{"formula": "Mn4C3O", "sg": "Cmmm", "xc": "PBEsol", "longitudinal speed of sound in a polycrystal [km/s]": 8.093, "transverse speed of sound in a polycrystal [km/s]": 4.419, "elastic Debye temperature [K]": 719.9}
{"formula": "InAl5NAs5", "sg": "Pmm2", "xc": "PBEsol", "longitudinal speed of sound in a polycrystal [km/s]": 5.649, "transverse speed of sound in a polycrystal [km/s]": 3.099, "elastic Debye temperature [K]": 371.8}
{"formula": "Ta5VCoSb", "sg": "Pmm2", "xc": "PBEsol", "longitudinal speed of sound in a polycrystal [km/s]": 4.677, "transverse speed of sound in a polycrystal [km/s]": 2.387, "elastic Debye temperature [K]": 312.6}
{"formula": "niobium vanadium oxide (NbVO4)", "sg": "Pmc21", "xc": "PBEsol", "longitudinal speed of sound in a polycrystal [km/s]": 4.528, "transverse speed of sound in a polycrystal [km/s]": 2.197, "elastic Debye temperature [K]": 322.7}
{"formula": "cubic barium tin oxide", "case": "under an applied pressure of 2 GPa", "xc": "vdW-DF2", "longitudinal speed of sound in a polycrystal [km/s]": 6.030, "transverse speed of sound in a polycrystal [km/s]": 3.590, "elastic Debye temperature [K]": 478.1, "lab value": "BaSnO3 (Pm-3m) at ambient pressure: transverse speed of sound 3.82 km/s (polycrystal, 95% dense, 295 K, ultrasonic pulse-echo); BaSnO3 (cubic, Pm-3m): longitudinal speed of sound 6150 m/s, or 6.15 km/s (single crystal, 298 K, flux-grown); BaSnO3 (cubic, Pm-3m) at ambient pressure: Debye temperature 497 K (single crystal, calorimetric)"}
{"formula": "Pd-Ni compound Pd5Ni7", "sg": "Cmmm", "case": "with the lattice vectors of Co5Ni7", "xc": "r²SCAN", "longitudinal speed of sound in a polycrystal [km/s]": 7.018, "transverse speed of sound in a polycrystal [km/s]": 3.222, "elastic Debye temperature [K]": 492.3}
{"formula": "Ba2FePbO6", "sg": "Fm-3m", "xc": "PBEsol", "remark": "not the ground state", "longitudinal speed of sound in a polycrystal [km/s]": 5.484, "transverse speed of sound in a polycrystal [km/s]": 3.061, "elastic Debye temperature [K]": 424.2}
{"formula": "Na-Ca-Tl-Sn compound NaCaTlSn", "sg": "F-43m", "xc": "PBEsol", "longitudinal speed of sound in a polycrystal [km/s]": 3.309, "transverse speed of sound in a polycrystal [km/s]": 2.015, "elastic Debye temperature [K]": 221.2}
{"formula": "TiPtPb", "sg": "F-43m", "case": "on the lattice of HfPtPb", "xc": "PBEsol", "longitudinal speed of sound in a polycrystal [km/s]": 3.641, "transverse speed of sound in a polycrystal [km/s]": 1.877, "elastic Debye temperature [K]": 224.2}
{"formula": "Co2NiPd", "sg": "P4/nmm", "xc": "PBEsol", "longitudinal speed of sound in a polycrystal [km/s]": 5.986, "transverse speed of sound in a polycrystal [km/s]": 3.211, "elastic Debye temperature [K]": 472.3}
{"formula": "V-Mo compound VMo3", "sg": "Fm-3m", "case": "under an applied pressure of 5 GPa", "xc": "SevenNet-0 (machine-learned potential)", "longitudinal speed of sound in a polycrystal [km/s]": 5.769, "transverse speed of sound in a polycrystal [km/s]": 1.577, "elastic Debye temperature [K]": 217.3}
{"formula": "magnesium molybdenum telluride (MgMo5Te8)", "sg": "F-43m", "xc": "vdW-DF3-opt1", "longitudinal speed of sound in a polycrystal [km/s]": 4.052, "transverse speed of sound in a polycrystal [km/s]": 1.643, "elastic Debye temperature [K]": 185.6}
{"formula": "cadmium mercury sulfide (CdHg3S4)", "sg": "P-43m", "xc": "MACE-MPA-0 (machine-learned potential)", "longitudinal speed of sound in a polycrystal [km/s]": 3.266, "transverse speed of sound in a polycrystal [km/s]": 1.520, "elastic Debye temperature [K]": 170.0}
{"formula": "Mn-Cu-Pt-Ni compound Mn3CuPtNi7", "sg": "Pmmm", "xc": "PBEsol", "longitudinal speed of sound in a polycrystal [km/s]": 5.720, "transverse speed of sound in a polycrystal [km/s]": 3.108, "elastic Debye temperature [K]": 459.6}
{"formula": "MgMnCoPt", "sg": "F-43m", "case": "on the lattice of MgMnRhPt", "xc": "MACE-MPA-0 (machine-learned potential)", "longitudinal speed of sound in a polycrystal [km/s]": 4.106, "transverse speed of sound in a polycrystal [km/s]": 2.047, "elastic Debye temperature [K]": 278.1}
{"formula": "CsKWBr6", "sg": "F-43m", "xc": "PBEsol", "longitudinal speed of sound in a polycrystal [km/s]": 2.181, "transverse speed of sound in a polycrystal [km/s]": 1.195, "elastic Debye temperature [K]": 126.0}
{"formula": "Ba2NiWO6", "sg": "Fm-3m", "xc": "SevenNet-l3i5 (machine-learned potential)", "longitudinal speed of sound in a polycrystal [km/s]": 5.497, "transverse speed of sound in a polycrystal [km/s]": 2.971, "elastic Debye temperature [K]": 411.7}
{"formula": "Cs2RbRhO6", "sg": "Fm-3m", "xc": "PET-OMat-S (machine-learned potential)", "longitudinal speed of sound in a polycrystal [km/s]": 3.222, "transverse speed of sound in a polycrystal [km/s]": 1.729, "elastic Debye temperature [K]": 208.6}
{"formula": "Mn4N", "sg": "Pm-3m", "xc": "r²SCAN", "remark": "doubtful", "longitudinal speed of sound in a polycrystal [km/s]": 5.526, "transverse speed of sound in a polycrystal [km/s]": 2.950, "elastic Debye temperature [K]": 420.4}
{"formula": "Li-Zr-Rh-Pb compound LiZrRhPb", "sg": "F-43m", "xc": "PET-OMat-S (machine-learned potential)", "longitudinal speed of sound in a polycrystal [km/s]": 4.338, "transverse speed of sound in a polycrystal [km/s]": 2.313, "elastic Debye temperature [K]": 295.2}
{"formula": "Mo-Ga compound MoGa12", "sg": "Im-3", "xc": "PET-OMat-S (machine-learned potential)", "longitudinal speed of sound in a polycrystal [km/s]": 1.784, "transverse speed of sound in a polycrystal [km/s]": 1.161, "elastic Debye temperature [K]": 145.6}
{"formula": "W-Pt compound W3Pt", "sg": "Pm-3n", "case": "with the lattice vectors of V3Pt", "xc": "r²SCAN", "longitudinal speed of sound in a polycrystal [km/s]": 5.897, "transverse speed of sound in a polycrystal [km/s]": 2.769, "elastic Debye temperature [K]": 388.0}
{"formula": "Nb-W compound NbW2", "sg": "Fd-3m", "xc": "PET-OMAD-S (machine-learned potential)", "longitudinal speed of sound in a polycrystal [km/s]": 4.940, "transverse speed of sound in a polycrystal [km/s]": 2.429, "elastic Debye temperature [K]": 315.1}
{"formula": "titanium platinum oxide (Ti3PtO)", "sg": "Pm-3m", "xc": "SevenNet-0 (machine-learned potential)", "longitudinal speed of sound in a polycrystal [km/s]": 4.992, "transverse speed of sound in a polycrystal [km/s]": 1.852, "elastic Debye temperature [K]": 261.1}